ScZnGe (P-62m) / vdW-DF-C09 / density of electronic states g(E) within roughly 0.2 eV on either side of the Fermi level 0.790 states/eV per atom / Hill shear modulus 39.52 GPa / Hill-averaged Young's modulus 103.6 GPa / stiffness matrix element C11 132.4 GPa / stiffness matrix element C12 71.97 GPa / stiffness matrix element C13 67.43 GPa
ZrSe2 (P42/nmc) / GGA-PBE / computed electronic band gap 0.4 eV; vs measured: ZrSe2 (1T, P-3m1): band gap 1.1 eV
ordered Ta0.5Nb0.5O2 (P21/c), (100) in-plane biaxial strain of +3.6% / GGA-PBEsol / density of electronic states g(E) within roughly 0.4 eV on either side of the Fermi level 0.413 states/eV per atom / strain energy 36.26 meV atom⁻¹ / mean in-plane stress (negative in compression) 14.17 GPa
ordered Zr0.5Hf0.5GeSi (C2) / GGA-PBEsol / minimum first-shell coordination distance d_min of Si 2.646 angstrom / longest Si bond length in the first coordination shell 3.407 angstrom
CaPb3I8, two-dimensional crystal, biaxially strained in plane by +1.5% / r2SCAN+rVV10 / electron affinity 3.6 eV
ordered Sc0.5In0.5N (P4/mmm), shear strain of +3.38% between the [100] and [001] directions / GW (G0W0@PBE) / computed electronic band gap 1.1 eV
TiSiO4 (F-43m) / GGA-PBE / m_e* 3.79 m_e
Ga2AlBAs4 (P3m1), uniaxially strained by -4.5% along [1-100] / GGA-PBEsol / average transverse strain 1.068 %
MgCl2 (P42/mnm), (001) in-plane biaxial strain of +1% / HSE06@PBE / computed E_g^dir 5.918 eV; vs measured: unstrained MgCl2 (R-3m): band gap 9.2 eV
Mg2SnPCl3 (P4/mmm) / GGA-PBE / volume 24 Å^3/atom
NaNiO2 (Cmcm), magnetic moments reversed on every other (001) plane / GGA-PBEsol / largest local spin magnetic moment μ_spin 0.689 μ_B / total energy minus that of the run with ferromagnetic starting moments -2.58 meV per Ni atom; vs measured: NaNiO2 (monoclinic Jahn-Teller distorted layered structure, C2/m): ordered moment 1 μB (powder, for Ni, neutron diffraction)
Fe3NiB4 (Pm), (010) plane strained biaxially by +2.4%, remaining dimensions unchanged / GGA-PBE / density of electronic states g(E) within roughly 0.2 eV on either side of the Fermi level 0.624 states/eV per atom / near-E_F spin polarization -47.16 % / largest local spin magnetic moment μ_spin 1.179 μ_B / strain energy 16.14 meV atom⁻¹ / mean in-plane stress (negative in compression) 13.22 GPa
Fe3Si (Fm-3m), at a pressure of 10 GPa / r²SCAN / density of electronic states g(E) within roughly 0.2 eV on either side of the Fermi level 0.672 states/eV per atom / average Fermi velocity 4.264 10⁵ m/s / near-E_F spin polarization -33.13 % / largest local spin magnetic moment μ_spin 2.614 μ_B; vs measured: Fe3Si (DO3, Fm-3m) at ambient pressure: ordered moment 2.2 μB (for Fe, B site)
Mg3Hg3Se2Te4 (P3m1), on the lattice of Cd3Hg3Se2Te4 / DFT-LDA (remark: doubtful: the gap is so narrow that the bands may be crossed or inverted) / computed E_g^dir 0.040 eV
ZnSc2S4, sheet / MS2 (remark: doubtful) / vacuum work function 7.0 eV
NiClI (R3m) / r²SCAN (remark: doubtful: it includes the strain energy of another functional's geometry) / ΔE_f -0.7 eV per atom
h-TiAl2 / RPBE / density of electronic states g(E) within roughly 0.2 eV on either side of the Fermi level 0.446 states/eV per atom
cubic HfO2 / TPSS / m_e* 0.83 m_e
GdCuPb (P63/mmc) / r²SCAN / largest local spin magnetic moment μ_spin 6.863 μ_B
BaAl2HfO6 (P4/mmm) / MACE-MPA-0+D3(BJ) (machine-learned potential) / stiffness matrix element C44 99.33 GPa
CeCo2GeSi (I4mm) / MACE-MPA-0 (machine-learned potential) / lowest zone-center optical phonon frequency (negative if imaginary) 114.1 1/cm
Fe3Co3PtNi5 (Pm) / EAM (force field) / Hill shear modulus 59.36 GPa / Hill-averaged Young's modulus 159.5 GPa / Hill-averaged Poisson ratio 0.344 / longitudinal sound velocity v_l (polycrystalline) 4.941 km/s / v_t (polycrystal) 2.411 km/s / Debye temperature (elastic) 359.5 K
Rb2Au2I5Cl (Cm), -2% biaxial strain in the (100) plane / r²SCAN / harmonic average of the effective mass of holes over crystal directions 0.273 m_e / strain energy 3.693 meV atom⁻¹ / mean in-plane stress (negative in compression) -0.752 GPa
rock-salt TiC, (111) plane strained biaxially by +3%, remaining dimensions unchanged / GGA-PBE / N(E_F) 0.165 states/eV per atom / strain energy 33.05 meV atom⁻¹ / mean in-plane stress (negative in compression) 16.25 GPa